MnP2F12 in I-42d
functional: PBE+U
V/N: 13.9 Å³/atom

Ca<sub>7</sub>Mn<sub>4</sub>Ga<sub>4</sub>Sn<sub>9</sub> in P4/m
functional: PBE
formation enthalpy: -0.33 eV per atom

2H-SiC in P63mc, +2% biaxial strain in the (0001) plane
functional: GFN1-xTB (tight binding)
V/N: 11.7 Å³/atom
experimental value: unstrained SiC (P63mc): volume 10.34 Å³/atom (diffraction)

Ti<sub>6</sub>NiZn in Pm-3
functional: LAK
density of states within about 0.2 eV of the Fermi energy: 1.121 states/eV per atom

SrCdF<sub>4</sub> in R-3m
functional: PBEsol
remark: without LO-TO splitting
highest Γ-point phonon frequency: 333 cm-1

bismuth monoselenide in P2<sub>1</sub>/c
functional: MACE-MPA-0 (machine-learned potential)
remark: doubtful: it includes the strain energy of another functional's geometry
formation enthalpy: -0.20 eV per atom
experimental value: BiSe (P-3m1): formation enthalpy -48.1 kJ/mol (298.15 K, direct synthesis calorimetry)

TmCr<sub>4</sub>Sb<sub>2</sub> in P4<sub>2</sub>nm
functional: PBE
a: 7.513 angstrom
unit-cell edge length c: 4.337 angstrom

copper(I) chromite in C2/m
functional: PBE+U
V/N: 11.5 Å³/atom
experimental value: CuCrO2 (R-3m): volume 10.91 Å³/atom (diffraction)

Al<sub>2</sub>Ru in Fm-3m, using the Al<sub>2</sub>Cu cell parameters
functional: r²SCAN+SOC
density of states within about 0.2 eV of the Fermi energy: 0.361 states/eV per atom
mean magnitude of the group velocity on the Fermi surface: 8.538 10⁵ m/s

Mn2Sn3Ge in I41/amd
functional: PBE
magnetic moment per atom: 1.16 μB/atom

MgPbAl<sub>4</sub>O<sub>8</sub> in F-43m
functional: r2SCAN
lowest ω<sub>opt</sub>(Γ) (< 0 if imaginary): 151.5 cm-1

B2 YZn
functional: PBEsol
density of states within about 0.2 eV of the Fermi energy: 1.147 states/eV per atom
mean magnitude of the group velocity on the Fermi surface: 2.931 10⁵ m/s
intraband plasma frequency ω<sub>p</sub> (isotropic average): 4.162 eV
ρ × λ (directional average): 10.05 10⁻¹⁶ Ω m²